We ran r2SCAN+U on Sr2YFeO6 in P21/c and found that its mean atomic volume is 12.9 A^3/atom.
When CuAu-ordered GaAlAs2 in P-4m2 is calculated with r2SCAN, of the electrons alone, at long wavelengths, the birefringence Δn is 0.001 and the index of refraction is 3.108.
When the (101) surface of TlAuGeTe3 in I422 is calculated with r2SCAN meta-GGA, the surface formation energy is 0.23 J/m².
When tetragonal LaBiS in P4/nmm, tetragonal is calculated with r2SCAN meta-GGA, the mean atomic volume is 28.2 A^3/atom.
We ran Meep, on r2SCAN with the gap of HSE06 on triclinic AlVO₄ in P1̄, triclinic (gap: HSE06, wavelength: 248, period: 100, width: 30, height: 150) and found that its polarization extinction ratio (PER) of the wire grid at 248 nm is 30.2 dB and its transmittance of the wire-grid polariser at a wavelength of 248 nm is 45 %.
We ran phonons at Γ and the response to a field (r2SCAN) on triclinic Y₂Sc₂Te₃Se₂S₂ in P1̄, triclinic (temperature: 600, bands: hse06, carriers: holes, doping: 19) and found that its static dielectric constant εs (AMSET input) is 32.1 and its ħω_po is 29 meV.
When triclinic Ti₃Ta₃N₇ in P1, triclinic is calculated with GGA-PBEsol, the bulk modulus K is 288 GPa.
When AlWO4 (C2/m) is measured, the volume is 9.78 Å³/atom (diffraction). We ran first-order quasi-harmonic phonons in HSE06 (with r2SCAN's k-mesh correction) on monoclinic AlWO₄ in C2/m, monoclinic and found that its HSE06 volume at 300 K including vibrational effects is 9.92 A^3/atom and its HSE06 share of the thermal expansion from γ > 0 modes offset by γ < 0 modes at 300 K is 1 %.